Computed values

Within HSE06 hybrid DFT, a MgCd2Zn2Te5(11-20) slab (R3m) (6.7 Å thin film) is found to have an ionization energy of 5.8 eV.
a Pb2SnS2Se(11-20) slab (P3m1) (8.5 Å thin film) was studied in DFT (PBE), where its ionization energy equals 4.4 eV.
Within DFT (PBEsol), the (001) surface of stishovite (SiO2) (P42/mnm) (6.7 Å film) is found to have an ionization energy of 6.9 eV. In the lab, SiO2 (amorphous) shows an ionisation energy of 9.4 eV.
an InGaNAs(11-20) slab (P3m1) (7.4 Å thin film) was studied in DFT (PBE), where its ionization energy equals 4.7 eV.
Within HSE06@PBE, a free-standing 2D crystal of MgBrI (P3m1) (thickness 1 layer) (remark: doubtful) is found to have an ionization energy of 6.8 eV.
Within DFT (PBEsol), the (100) surface of InGaP2 (Pmn21) (6.0 Å film) is found to have an ionization energy of 5.4 eV.
a rutile TiO2(110) slab (P42/mnm) (9.9 Å thin film) was studied in RPBE, where its ionization energy equals 7.0 eV. In experiments on the (110) surface of TiO2 (P42/mnm), the ionisation energy is 8 eV ((110) face).
A free-standing 2D crystal of CuGaBr4 (P2/m) (thickness of 2 layers) was studied in r2SCAN meta-GGA, where its ionization energy equals 5.3 eV.
Within optB88-vdW, a MgZnPI(11-20) slab (P3m1) (6.4 Å thin film) is found to have an ionization energy of 5.2 eV.
a PbFBr(100) slab (P4/nmm) (10.4 Å thin film) was studied in HSE06@PBE, where its ionization energy equals 6.8 eV.
A free-standing 2D crystal of Sn2Pt2Se7S was studied in HSE06@PBE (remark: doubtful: the reference from which the result counts may be unsound), where its ionization energy equals 5.8 eV.
Within DFT (PBE), a Sn2CGe(11-20) slab (R3m) (7.8 Å thin film) is found to have an ionization energy of 4.2 eV.
The (010) surface of InGaAlP3 (Cm) (7.9 Å film) was studied in r2SCAN meta-GGA, where its ionization energy equals 5.7 eV.
A (111) surface slab of SrF2 (thickness of about 10 Å, with substitution of the outermost F by H) was studied in HSE06 hybrid DFT, where its ionization energy equals 6.4 eV.
The (11-20) surface of Na6SbBi (P-6m2) (10.9 Å film) was studied in PBE+D3, where its ionization energy equals 3.0 eV.
Within DFT-LDA, a (10-10) film of GaAl5N6 (about 9 Å thick ({11-20} on the underlying hexagonal axes), with Sc for the outermost Al) is found to have an ionization energy of 4.1 eV.